DFT results

Calculations on a nanosheet of Mo4 S6 Se1 Te1 with DFT (LDA) (remark: doubtful) yield an ionisation energy of 5.65 eV.
With PBE0@PBE, we obtain for a (111) slab of cubic diamond (C) (10.3 Å thick hydrogen-passivated film) an ionisation energy of 4.48 eV.
Calculations on Hf1 O4 Zr1(100) surface (Pmmn) (film thickness 5.4 Å) with DFT-PBEsol yield an ionisation energy of 4.70 eV.
Calculations on Hf1 O4 Ti1(001) surface (P-42_1m) (film thickness 6.2 Å) with DFT-PBE yield an ionisation energy of 7.25 eV.
Calculations on Al1 Nb1 O4(010) surface (Pnc2) (film thickness 11.5 Å) with DFT (LDA) yield an ionisation energy of 7.43 eV.
Calculations on a (001) slab of stishovite (SiO2) (film thickness 8.0 Å) with r²SCAN+D3(BJ) yield an ionisation energy of 7.09 eV. In experiments on SiO2 (amorphous), the ionisation energy is 9.4 eV.
Calculations on Se1 Te5(100) surface (C2) (film thickness 5.9 Å) with DFT-PBEsol yield an ionisation energy of 5.32 eV.
With HSE06@PBE, we obtain for a sheet of Ga2TeSe (P3m1) (2 layers) (remark: doubtful) an ionisation energy of 5.20 eV.
Calculations on Mg1 O2 Zn1(110) surface (P4/mmm) (film thickness 6.4 Å) with vdW-DF-C09 yield an ionisation energy of 4.56 eV.
With DFT (LDA), we obtain for a sheet of Bi2GaSbS6 (remark: doubtful) an ionisation energy of 5.99 eV.
Calculations on Al1 As1 Ga2 Sb2(010) surface (Imm2) (film thickness 8.6 Å) with PBE+D3(BJ) yield an ionisation energy of 4.64 eV.
With vdW-DF-cx, we obtain for a nanosheet of Sb2 Se2 Te1 (R3m) (number of layers: 2) (remark: doubtful) an ionisation energy of 5.57 eV.
Calculations on the (10-11) surface of TiO2 (P3121) (7.8 Å film) with SCAN yield an ionisation energy of 8.26 eV. In the lab, TiO2 (phase not stated) shows an ionisation energy of 7.3 eV.
With DFT (r2SCAN), we obtain for As3 Ga2 In2 P1(11-20) surface (R3m) (film thickness 4.1 Å) an ionisation energy of 5.47 eV.
Calculations on Mg1 Se2 Zn1(10-10) surface (P6_3mc) (film thickness 7.1 Å) with DFT-PBEsol yield an ionisation energy of 5.91 eV.
Calculations on orthorhombic perovskite NaMgF3(001) surface (film thickness 10.7 Å) with HSE06@PBE yield an ionisation energy of 9.83 eV.
With HSE06@PBE, we obtain for S1 Se1 Zn2(11-20) surface (R3m) (film thickness 5.9 Å) an ionisation energy of 6.60 eV.
Calculations on a nanosheet of S2 W1 with HSEsol yield an ionisation energy of 6.23 eV.
With HSEsol, we obtain for O4 Ti1 Zr1(001) surface (P2/c) (film thickness 10.3 Å) an ionisation energy of 7.29 eV.
With RPBE, we obtain for hexagonal GaN(10-10) surface (film thickness 8.3 Å) an ionisation energy of 5.53 eV. Measurements on GaN (P63mc) find an ionisation energy of 7.5 eV (p-type; sum of electron affinity and band gap).
With PW91, we obtain for the (11-20) surface of wurtzite CdS (P63mc) (4.2 Å film) an ionisation energy of 6.19 eV. As measured, CdS (P63mc) has an ionisation energy of 7.26 eV (photoemission).
Calculations on the (11-20) surface of Mg2CdZnO4 (P3m1) (5.1 Å film) with HSE06@PBE yield an ionisation energy of 6.85 eV.
Calculations on hexagonal ZnS(10-10) surface (film thickness 10.0 Å) with PBEsol+D3(BJ) yield an ionisation energy of 6.02 eV. Measurements on ZnS (phase not stated) find an ionisation energy of 7.5 eV.
Calculations on Br1 Ca1 P1 Sr1(110) surface (P4/mmm) (film thickness 6.1 Å) with revPBE+D3 yield an ionisation energy of 3.41 eV.
With DFT (LDA), we obtain for Ge4 Si1(100) surface (C2/m) (11.5 Å thick hydrogen-passivated film) an ionisation energy of 4.42 eV.
Calculations on the (001) surface of ScNbO4 (I41/a) (8.0 Å film) with DFT-PBE yield an ionisation energy of 7.59 eV.
Calculations on a sheet of Sn3GeS2Se6 with DFT-PBEsol (remark: doubtful) yield an ionisation energy of 5.90 eV.
With DFT-PBE, we obtain for a sheet of PbFI (P4/nmm) (2 layers) an ionisation energy of 6.23 eV.
Calculations on a sheet of Nb2S5 (Pmmn) (1 layer) with r²SCAN+D3(BJ) yield an ionisation energy of 6.86 eV.
Calculations on a nanosheet of Br2 Pb1 with DFT-PBEsol yield an ionisation energy of 7.02 eV.
With DFT (r2SCAN), we obtain for As1 Ga6 P2 Sb3(10-10) surface (P31m) (film thickness 18.7 Å) an ionisation energy of 4.61 eV.
With PBE+D3(BJ), we obtain for a nanosheet of Cd1 I4 Pb1 (P2/m) (number of layers: 2) an ionisation energy of 6.09 eV.